GGA-PBEsol run on NiPtSi2 in #31, +1% uniaxial strain along [100] finished: mean atomic volume = 13.5 Å^3/atom
MACE-MPA-0 (machine-learned potential) run on PdTl2Cl4 in #123 finished: mean atomic volume = 33.6 Å^3/atom [measured: volume = 31.39 Å³/atom (diffraction)]
PET-OMAD-S (machine-learned potential) run on TaNbC in P3m1, -1.5% uniaxial strain along [0001] finished: mean atomic volume = 13.6 Å^3/atom
SCAN run on fcc nickel finished: mean atomic volume = 10.5 Å^3/atom [measured: volume = 10.94 Å³/atom (293 K, diffraction)]
PBE+D3(BJ) run on ReMoS3Te in #156, at 1 GPa finished: mean atomic volume = 18.7 Å^3/atom
r²SCAN run on CSi7 in Amm2, -1.2% biaxial strain in the (100) plane finished: mean atomic volume = 17.1 Å^3/atom
PBE+D3(BJ) run on TaW3S2Se6 in Pm, +1.5% uniaxial strain along [001] finished: mean atomic volume = 19.7 Å^3/atom
GGA-PBEsol run on InGaN2 in Cm finished: mean atomic volume = 13.3 Å^3/atom
GGA-PBE run on cubic perovskite lead metastannate finished: mean atomic volume = 13.9 Å^3/atom [measured: PbSnO3 (Fd-3m): volume = 15.39 Å³/atom (diffraction)]
GGA-PBE run on RuAg in R-3m finished: mean atomic volume = 15.7 Å^3/atom
MACE-MPA-0 (machine-learned potential) run on Ni2In-type dicobalt germanide, at 4.5 GPa finished: mean atomic volume = 11.4 Å^3/atom
vdW-DF2 run on GaAlN2 in #156 finished: mean atomic volume = 11.9 Å^3/atom